First-principles data

crystal; symmetry; system; method; remark; result; expt.
ordered Hf0.75Ti0.25S1.25Se0.75; Cm; -; TASK; -; "calculated maximum bandgap in the neighbourhood of the Fermi energy 0.990 eV; calculated energy separation between the highest filled and lowest empty states 0.990 eV"; -
HfGe4SiN8; R3m; neutral missing germanium atom (4-fold site), 28-atom cell; TASK; doubtful; total spin magnetic moment of the cell 4 Bohr magnetons; -
stannite Cu2ZnGeS4; I-42m; Co substituting for Cu, 1 in 10; DD-r²SCANH; -; "calculated energy separation between the highest filled and lowest empty states 0.878 eV; total spin magnetic moment of the cell 2 Bohr magnetons; maximum local spin moment 1.880 Bohr magnetons"; -
NdTl3; Pm-3m; -; PBEsol; -; cell parameter a 4.737 Å; a = 4.737 Å (diffraction)
AgCu7; Cmmm; indium replacing silver, 1 in 4; BEEF-vdW; doubtful: it includes the strain energy of another functional's geometry; substitution energy -0.1 eV; -
ordered Zr0.5Ti0.5Fe; P4/mmm; -; PBEsol+DMFT; -; "largest paramagnetic-state d-shell local moment at long times 0.212 Bohr magnetons; maximum instantaneous local moment of a d shell 1.695 Bohr magnetons; QP mass enhancement 1.358"; -
HfWSi2C4; P3m1; -; r²SCAN+SOC; -; N(E) within ~0.2 eV of EF 0.292 states/eV per atom; -
Mg2GeSe4; I-42m; (101) face, 5.2 Å film; PBEsol; -; calculated electronic band gap 2.4 eV; bulk Mg2GeSe4 (orthorhombic, Pnma): band gap = 2.02 eV (single crystal)
MnFeAl; I4mm; -; r2SCAN; doubtful; net spin moment 0.4 μB per atom; -
ordered Ta1.5Nb0.5V3Si3; Amm2; lead replacing vanadium (14-fold site), 8.33% Pb; HSE06; -; N(E) within ~0.4 eV of EF 0.454 states/eV per atom; -
KTlSe2; I4/mcm; (100) face, 12.0 Å film; PBEsol; -; EA 4.3 eV; -
LaCuHf2N4; Cmcm; S substituting for N (next to 4 Hf), 1 in 16; PBEsol; -; "calculated energy separation between the highest filled and lowest empty states 0.000 eV; calculated maximum bandgap in the neighbourhood of the Fermi energy 0.275 eV"; -
TiRu4Ge3; I4/mmm; Mn substituting for Ti, 1 in 4; r2SCAN; -; "cell parameter a 4.258 Å; lattice constant c 12.04 Å; mean dopant–neighbour distance over the 8 closest atoms 2.624 Å; change in average atomic volume -0.356 %"; -
V2MoMn; Fm-3m; -; PBEsol; -; E_form -0.2 eV per atom; -
PbGe2F6; C2/m; (010) face, 10.4 Å film; PBEsol; -; specific surface energy 0.0 J m⁻²; -
CaPbCu2As2F2; Imma; -; PET-MAD-S 1.6 (machine-learned potential); -; "Hill shear modulus 19.42 GPa; Young's modulus (Voigt–Reuss–Hill average) 52.60 GPa; maximum zone-centre vibrational frequency of the computational cell 365.6 cm⁻¹; alloy formation enthalpy from the P4/nmm parent compounds CaCuAsF and PbCuAsF -1.997 meV atom⁻¹; Voigt-Reuss-Hill Poisson ratio ν_VRH 0.354; longitudinal wave velocity of the polycrystalline aggregate 3.592 km/s"; -